Ba2ZrHfO6 (Fm-3m, cubic) by GW (G0W0@PBE) -> theoretical band gap 4.80 eV
PbHgTe2 (R3m, rhombohedral) by HSE06@PBE -> theoretical band gap 0.89 eV
InGaAl2P4 (Cm), (010) surface, 9.9 Å film by PBEsol -> theoretical band gap 1.07 eV
B1 MgS, (001) face, 15.7 Å thick by LDA -> theoretical band gap 2.57 eV
α-quartz SiO2 (P3221, trigonal) by HSE06@PBE -> theoretical band gap 7.67 eV; vs observed: band gap 9.0 eV (quartz, approximate)
anatase TiO2, (110) face, 5.3 Å thick by HSE06 -> theoretical band gap 4.46 eV; vs observed: bulk TiO2 (anatase, I41/amd): band gap 3.2 eV (bulk value)
HfTiO4 (P21/m, monoclinic), (010) face, 3.8 Å thick by HSE06 -> theoretical band gap 5.82 eV; vs observed: HfTiO4 (orthorhombic, Pbcn): optical gap 3.42 eV (film, annealed, indirect allowed transition, XPS Hf:Ti 0.38:0.62, optical absorption)
Fe6AlAsN2 (I-42m) by PBEsol -> theoretical band gap 0.00 eV
MgPb2Br6 (P-31m) by PBEsol -> theoretical band gap 2.14 eV
ScAlN2 (I41/amd), (001) surface, 8.4 Å film by LAK -> theoretical band gap 2.03 eV
Sb8Se6Te5S, two-dimensional structure by LDA (remark: doubtful: a label or description may not fit the structure that was computed) -> theoretical band gap 0.43 eV
In4AlGa3S4Se4 (Pm, monoclinic) by PBE+D3(BJ) -> theoretical band gap 0.78 eV
CuGaSeTe (Cc, monoclinic), (010) face, 8.2 Å thick by PBEsol -> theoretical band gap 1.01 eV; vs observed: CuGaSeTe (I-42d): band gap 1.5 eV (film, optical transmittance and reflectance)
As2Se3 (C2/m, monoclinic), two-dimensional structure, 2-layer stack by revTPSS -> theoretical band gap 0.70 eV; vs observed: bulk As2Se3 (amorphous): optical gap 1.75 eV (approximate)
BiSbSeTe2 (R3m, rhombohedral), two-dimensional structure, 3-layer stack by HSE06 -> theoretical band gap 0.29 eV
SnAsSe3 (R-3), sheet, 2 layers by LDA -> theoretical band gap 0.42 eV